With PBE0, we obtain for In₅P₃As₂ (I4̄m2) a theoretical width of the largest electronic gap close to E_F of 1.416 eV and a theoretical E_LUMO − E_HOMO of 1.416 eV. In experiments on In5P3As2 (alloy, F-43m), the band gap is 0.93 eV (film, 4 K, photoluminescence).

Calculations on substitutional phosphorus in Si (1 in 54) with GFN1-xTB (tight binding) yield a theoretical width of the largest electronic gap close to E_F of 0.405 eV and a theoretical E_LUMO − E_HOMO of 0.000 eV. Experimentally, undoped Si (diamond, Fd-3m) has a band gap of 1.11 eV (298 K).

With optB88-vdW, we obtain for Se substituting for Cl (next to 1 Ca and 2 Mg) in CaMgCl4 (C2/m) (1 in 24) a theoretical width of the largest electronic gap close to E_F of 3.262 eV and a theoretical E_LUMO − E_HOMO of 0.503 eV.

Calculations on Sc substituting for Hf in ZrHfO4 (P-4m2) (1 in 4) with DFT-PBEsol yield a theoretical width of the largest electronic gap close to E_F of 4.100 eV and a theoretical E_LUMO − E_HOMO of 0.000 eV.